Computed values

HfTiN2 (Pmmn) by r²SCAN -> cell parameter a 3.115 Å, cell length b 4.395 Å, lattice parameter c 6.206 Å
InGaAl2N4 (100) (I-4), 11.4 Å thick film by HSEsol -> theoretical band gap 1.0 eV
wurtzite gallium(III) antimonide by HSE -> theoretical band gap 0.7 eV [expt.: GaSb (P63mc): band gap 0.84 eV (nanostructure, monochromated valence EELS onset)]
Cu2NF (P-4m2), neutral vacant Cu site, 32-site supercell by GGA-PBE -> near-Fermi-level density of states (DOS, window half-width ≈ 0.4 eV) 0.411 states/eV per atom
B4 magnesium selenide by PW91 -> average volume per atom 28 Å^3/atom
lithium indium ditelluride (LiInTe2) (P3m1), (11-20) facet, 11.3 Å thick film by GGA-PBEsol -> electron affinity χ 4.5 eV
SnSi2Ge3 (Cm), B substituting for Si (site 2 of 3), 1 in 12 by GGA-PBE -> cell parameter a 7.026 Å, cell length b 12.20 Å, lattice parameter c 7.058 Å, average nearest-neighbor distance at the 4-coordinate dopant site 2.194 Å, volume change per atom -2.663 %
Sc3InAlN5 (110) (I4mm), 6.7 Å thick film by SevenNet-l3i5 (machine-learned potential) -> γ_surf 0.8 J m-2
ordered Mo0.5W0.5O2 (Pc) by GGA-PBEsol -> enthalpy of formation -2.0 eV atom⁻¹
RhCo, thin (001)-oriented layer, t_film ≈ 8 Å, surface ∥ parent {10-11}_hex, Ru replacing the outermost Co by r²SCAN -> near-Fermi-level density of states (DOS, window half-width ≈ 0.2 eV) 1.324 states/eV per atom, spin polarisation in the vicinity of the Fermi level -3.06 %, max. atomic spin moment ms 2.108 μB
bcc niobium metal by LDA -> average volume per atom 17 Å^3/atom [expt.: volume 18.56 Å³/atom (diffraction)]
molybdenum mononitride (MoN) (P63/mmc), (11-20) facet, 4.3 Å thick film by LDA -> theoretical band gap 0.0 eV [expt.: bulk MoN (hexagonal, ordered, P63mc): band gap 0 eV (a metal, no gap)]
Ca3MnO4 (010) (C2/m), 8.3 Å thick film by GGA-PBEsol -> valence band maximum below the vacuum level 2.0 eV
Sb2STe2 (R3m), sheet, 2 layers by PBE+D3(BJ) -> average distance from each atom to its closest neighbor 2.899 Å, vertical height h between the lowest and highest atoms 16.84 Å, mean layer spacing 9.696 Å
orthorhombic antimony(III) selenide (Pnma) by HSE06@PBE -> theoretical largest Eg near the Fermi energy 1.253 eV, theoretical E_LUMO − E_HOMO 1.253 eV [expt.: band gap 1.2 eV (orthorhombic, 0 K, approximate)]
InGaTe2, sheet by GGA-PBEsol (remark: doubtful) -> valence band maximum below the vacuum level 5.3 eV